Within SG4, Y₂Cu₂In in P4/mbm, No. 127 is found to have a computed bandgap of 0.00 eV.
In the lab, unstrained C4H5N3O2 (P1) shows a volume of 9.69 Å³/atom (105 K, diffraction). Within r²SCAN+D3(BJ), C₄H₅N₃O₂ in P1, No. 1 (uniaxial [100] strain of +3%) is found to have a volume of 9.3 Å^3/atom.
W16AgAu in C2/m was studied in EAM (force field), where its isotropic shear modulus μ (Hill approximation) equals 132.4 GPa, its VRH-averaged elastic modulus E equals 340.7 GPa, its VRH Poisson's ratio equals 0.286, its v_L (polycrystal) equals 4.894 km/s, its aggregate shear-wave velocity V_S equals 2.678 km/s and its elastic Debye temperature θ_D equals 351.2 K.
Within GAM, La₃Ni₂Sn₇ in Cmmm, No. 65 (remark: doubtful: it includes the strain energy of another functional's geometry) is found to have a ΔE_f of -0.49 eV per atom.
Sr₃TiFe₂O₉ in P4/mmm, No. 123 was studied in r²SCAN, where its unit-cell parameter a equals 3.865 Å, its cell length c equals 11.58 Å, its D_calc equals 5.436 g cm⁻³ and its average distance from each atom to its closest neighbor equals 2.081 Å.
Within HSE, Cs4IrS4 in C2/m (+1.5% uniaxial strain along [100]) (remark: not the ground state) is found to have a longest Cs bond length in the first coordination shell of 4.064 Å and an avg. transverse strain ε_T of -0.685 %.
TiNi₅ in Cmmm, No. 65 was studied in r²SCAN, where its D(E) averaged from about 0.2 eV below to about 0.2 eV above E_F equals 1.028 states/eV per atom.
CaLa3Pt2Si2 in P-1 was studied in PET-MAD-S 1.6 (machine-learned potential), where its ΔE_f equals -0.99 eV per atom.
Within GGA-PBEsol, FeCo3Al2 in P4/mmm (-0.5% uniaxial strain along [001]) is found to have a uniaxial stress (tension positive) of -0.989 GPa.
Within PET-OMat-S (machine-learned potential), LaFeNb₂O₇Br in P4/mmm, No. 123 is found to have an isotropic shear modulus μ (Hill approximation) of 50.11 GPa, a VRH-averaged elastic modulus E of 133.2 GPa, a second-order elastic constant C11 of 228.5 GPa, a second-order elastic constant C12 of 39.57 GPa, a second-order elastic constant C13 of 98.36 GPa and a second-order elastic constant C33 of 262.4 GPa.
ordered GeS₀.₅Te₀.₅ in R3m, No. 160 ((0001)-plane biaxial strain: -0.75%) was studied in GGA-PBEsol, where its relative change in the (0001) interplanar spacing equals 0.784 %.
Within r²SCAN, Y₅Ge₂O₁₂ in C2/m, No. 12 (uniaxial [100] strain of -2.4%) is found to have a longest Y bond length in the first coordination shell of 2.381 Å and an avg. transverse strain ε_T of 0.828 %.